PBE gives tin germanide (Sn4Ge3) (space group C2/m) (-2.4% biaxial strain parallel to (010)) (remark: doubtful) a strain energy per atom of 4.599 meV atom⁻¹. PBE predicts that Ge1 Hf1 O4 (space group P-4m2) (remark: without LO-TO splitting) has an ω_max(Γ) of 708 cm^-1. PBE predicts that a two-dimensional crystal of tantalum molybdenum telluride (TaMoTe4) has a work function Φ of 4.9 eV. PBE+D3(BJ) gives α-MgCl2 (space group R-3m) a volume of 22 A^3/atom. Measurements on it find a volume of 21.88 Å³/atom (diffraction). SCAN predicts that C4 Ge1 Si4 Sn1 (space group P3m1) has an electronic density of states near the Fermi level (within about 0.2 eV) of 0.089 states/eV per atom. GW (G₀W₀@PBEsol) predicts that cubic perovskite BaZrO3 (uniaxial [001] strain of +2.25%, laterally clamped) has a theoretical smallest direct gap of 4.900 eV. As measured, unstrained BaZrO3 (cubic perovskite, Pm-3m) has a smallest direct gap of 4.86 eV (UV-visible transmittance). LDA gives lead cadmium telluride (Pb3CdTe4) (space group Imma) (-1.6% biaxial strain parallel to (100)) a volume of 30 A^3/atom. PET-OMat-S (machine-learned potential) gives As1 N4 Sc1 Y2 (space group Pmm2) a lowest optical-branch frequency at the BZ center (negative for an imaginary mode) of -345.0 cm^-1. PBEsol predicts that intermetallic CoNi3 (space group Cmmm) (+2% biaxial strain parallel to (001)) has an electronic density of states near the Fermi level (within about 0.2 eV) of 1.378 states/eV per atom, an average vF of 2.503 10⁵ m/s, a spin polarization near EF of -77.59 %, a maximum local spin moment of 1.787 μB, a strain energy per atom of 11.08 meV atom⁻¹ and an average in-plane normal stress (+ tensile, − compressive) of 8.784 GPa. When unstrained CoNi3 (alloy, Fm-3m) is measured, the ordered moment is 1.9 μB (for Co, neutron diffuse scattering). PBE gives niobium nitride (NbN) (space group P63mc) (under 9 GPa) an electronic density of states near the Fermi level (within about 0.2 eV) of 0.298 states/eV per atom and an average vF of 3.280 10⁵ m/s. PBEsol predicts that cubic CsPbBr3 (-1.6% [111] uniaxial strain) (remark: without LO-TO splitting) has an ω_max(Γ) of 93 cm^-1. PET-OMat-S+D3(BJ) (machine-learned potential) gives niobium arsenide (NbAs) (space group I41md) (+3% [100] uniaxial strain) (remark: without LO-TO splitting) an ω_max(Γ) of 282 cm^-1. When NbAs (I41md) is measured, the highest zone-centre phonon is 268 cm⁻¹ (at room temperature, by Raman spectroscopy, on a single crystal). PBEsol gives Cd3 Mg1 S2 Se2 (space group Amm2) a hole effective mass (harmonic mean over directions) of 0.279 mₑ. PBE gives anti-Ruddlesden–Popper Ca4As2O (space group I4/mmm) (remark: doubtful: it includes the strain energy of another functional's geometry) a formation energy per atom of -1.7 eV atom⁻¹. LDA gives F1 Nb1 Se2 (space group P4/mmm) a formation energy per atom of -1.3 eV atom⁻¹. PBE predicts that Ge1 Si1 V1 (space group F222) (+1.6% biaxial strain parallel to (010)) has an electronic density of states near the Fermi level (within about 0.2 eV) of 0.685 states/eV per atom, a strain energy per atom of 8.136 meV atom⁻¹ and an average in-plane normal stress (+ tensile, − compressive) of 5.595 GPa. PBE gives gadolinium cobalt tin germanide (GdCo2SnGe) (space group I4mm) a theoretical energy band gap of 0.0 eV. PBE predicts that cubic BaTiO3 (space group Pm-3m) (-2% biaxial strain in the (111) plane) has a theoretical smallest direct gap of 1.787 eV. In experiments on unstrained BaTiO3 (Pm-3m), the band gap is 3.41 eV (thermal gap from high-temperature equilibrium conductivity (above 600 C), conductivity minimum vs PO2). LDA predicts that PbSnAs2 (space group R3m) (on the lattice of PbGeAs2) has an electronic density of states near the Fermi level (within about 0.2 eV) of 0.249 states/eV per atom and an average vF of 4.086 10⁵ m/s. PBEsol predicts that La4O3S3 (space group P2/m) (at 4.5 GPa) (remark: doubtful) has a hole effective mass (harmonic mean over directions) of 0.656 mₑ. PET-MAD-S 1.6 (machine-learned potential) predicts that C1 Ge3 Si4 (space group P-43m) has a volume of 18 A^3/atom. PBE predicts that ordered NiSe0.5Te0.5 (space group P-3m1) (with the lattice vectors of Cr2SeTe) has an average nearest-neighbor distance ⟨dNN⟩ of 2.515 Å and an average distance from the Ni site to its first coordination shell of 2.823 Å. WC gives aluminum scandium indium nitride (AlSc6InN8) (space group C2/m) a hole effective mass (harmonic mean over directions) of 0.359 mₑ. PBE gives C15 ZrW2 (+2.25% biaxial strain parallel to (001)) a volume of 19 A^3/atom. In the lab, unstrained ZrW2 (Fd-3m) shows a volume of 18.40 Å³/atom (diffraction). PET-MAD-S 1.6 (machine-learned potential) predicts that half-Heusler HfPtGe (space group F-43m) (remark: without LO-TO splitting) has an ω_max(Γ) of 190 cm^-1. PBE+D3(BJ) predicts that ordered MoS1.5Se0.5 (space group P2/m) has a ΔE vs. Pmm2 order of -1.625 meV atom⁻¹. LDA (VWN) gives cobalt germanide (CoGe2) (space group Cmce) ((001) plane strained biaxially by +1%, remaining dimensions unchanged) an electronic density of states near the Fermi level (within about 0.4 eV) of 0.436 states/eV per atom. PET-OMat-S (machine-learned potential) predicts that intermetallic WTaAl10 (space group P312) (remark: without LO-TO splitting) has an ω_max(Γ) of 374 cm^-1. HSE06 predicts that InSb (space group F-43m) (on the lattice of GaSb) has a theoretical smallest direct gap of 1.178 eV. As measured, unstrained InSb (ZnS type, F-43m) has a band gap of 0.17 eV (298 K). SevenNet-0 (machine-learned potential) predicts that ordered HgS0.5Te0.5 (space group R3m) (-0.75% [11-20] uniaxial strain) has a strain energy per atom of 0.112 meV atom⁻¹ and a σ_uniaxial (tensile > 0) of -0.157 GPa. PBE predicts that zirconium niobium nitride (Zr3NbN4) (space group Pm-3m) has a volume of 12 A^3/atom. PBEsol gives Ge1 Pb2 S6 Sn1 (space group Amm2) (remark: doubtful) a hole effective mass (harmonic mean over directions) of 0.887 mₑ.